DFT results

C6HI2N3O6 (C2, no. 5) by rVV10 => volume 15 Å³ per atom
ordered Ge0.5Si0.5O2 (F-43m, no. 216) by SevenNet-l3i5 (machine-learned potential) => volume 19 Å³ per atom
K2InScI6 (R3, no. 146) by HSE => volume 46 Å³ per atom
V8Ag (I4/mmm) by PET-MAD-S 1.6 (machine-learned potential) => volume 14 Å³ per atom
CsCl-type CoSi (Pm-3m), -1% uniaxial strain along [111] by OFR2 => volume 10 Å³ per atom
PtNi3O6 (R3, no. 146) by r2SCAN+rVV10 (remark: not the ground state) => volume 10 Å³ per atom
BaEuAg2Cu2Ge4 (C222), +2% uniaxial strain along [001] by GGA-PBEsol => volume 20 Å³ per atom
Sc3CoSn3Ge2 (P-62m, no. 189) by GGA-PBEsol => volume 19 Å³ per atom
Ba2Pt2Pd2P3 (I-4m2) by r2SCAN+D3(BJ)-ATM => volume 20 Å³ per atom
BiTaO4 (Cmc21) by GGA-PBEsol => volume 14 Å³ per atom; vs lab value: BiTaO4 (Pnna): volume = 13.72 Å³/atom (diffraction)
CsKLiSb (P21/m, no. 11) by GGA-PBEsol => volume 38 Å³ per atom
Ti4VC2N3 (R3m, no. 160) by PET-OMat-S (machine-learned potential) => volume 10 Å³ per atom
Ce2O2S (P-3m1, no. 164), +1% biaxial strain in the (0001) plane by SevenNet-l3i5 (machine-learned potential) => volume 19 Å³ per atom
Ge2HgS2Te (P-3m1, no. 164), at 4.5 GPa by r²SCAN => volume 21 Å³ per atom
NpAlGa (P6/mmm, no. 191) by GGA-PBEsol => volume 18 Å³ per atom
W2TiS5Te (Cm) by PET-MAD-S 1.6+D3(BJ) (machine-learned potential) => volume 20 Å³ per atom
Y3PbC (Pm-3m, no. 221) by PET-MAD-S 1.6 (machine-learned potential) => volume 24 Å³ per atom
TiNbCo2Cu (Pmc21, no. 26) by PET-OMat-S (machine-learned potential) => volume 14 Å³ per atom
CsHSb2MoO9 (P21/c, no. 14) by HSE (remark: doubtful: the cell isn't fully relaxed) => volume 17 Å³ per atom
C2HgN2Se2 (P21/c) by PET-MAD-S 1.6+D3(BJ) (machine-learned potential) => volume 21 Å³ per atom
In4Al3Sb7 (R3m, no. 160), R3m order with 29% unlike pairs by GGA-PBEsol => volume 32 Å³ per atom
ordered Mg0.2Cd0.4Hg0.4S (R3m, no. 160), at 8 GPa by PET-OMat-S (machine-learned potential) => volume 23 Å³ per atom
ScBN2 (Aem2, no. 39) by rev-vdW-DF2 => volume 10 Å³ per atom
RuCo2Ni2Si10 (R3m, no. 160) by PET-OMat-S (machine-learned potential) => volume 13 Å³ per atom